Pb4SSe2Te (P3m1) was studied in PET-OMAD-S (machine-learned potential) (remark: without LO-TO splitting), where its highest optical phonon frequency at Γ equals 204 cm^-1. Au$_6$CSi$_2$ (P$\bar{6}$2m, no. 189) was studied in DFT (PBEsol), where its cell volume per atom equals 16.3 Å3/atom. Within DFT (PBEsol), GeMn2O4 (Fd-3m) (remark: not the ground state; doubtful: it includes the strain energy of another functional's geometry) is found to have a heat of formation of -1.49 eV/atom. Within DFT (PBE), Ti$_2$NCl (P$\bar{6}$m2, no. 187) is found to have a mean density of states in a window of roughly ±0.2 eV centred on E$_F$ of 0.506 states/eV per atom and a mean Fermi velocity ⟨v$_F$⟩ of 2.629 10⁵ m/s. L12-ordered Fe$_3$Pt (pressurized to 3 GPa) was studied in DFT (PBE), where its cell parameter a equals 3.713 Å, its calculated density equals 11.76 g cm⁻³, its mean nearest-neighbour distance equals 2.626 Å, its shortest Fe–neighbor distance in the first coordination shell equals 2.626 Å, its maximum first-shell bond length around iron equals 2.626 Å and its dilatation ΔV/V equals -1.524 %. As measured, Fe3Pt (Pm-3m) at ambient pressure has a = 3.727 Å. Within HSE06@PBE, zinc tantalate (P4$_2$/mnm, no. 136) is found to have a computed VBM–CBM gap of 4.70 eV. Measurements on ZnTa2O6 (Pbcn) find a band gap of 4.36 eV. Within DFT-LDA, In$_3$AlB$_2$N$_6$ (Cm, no. 8) (remark: doubtful: it includes the strain energy of another functional's geometry) is found to have a heat of formation of -0.38 eV/atom. Within DFT (PBEsol), Co$_2$WMoO$_8$ (P2, no. 3) is found to have a magnetization M of 0.50 μB per atom.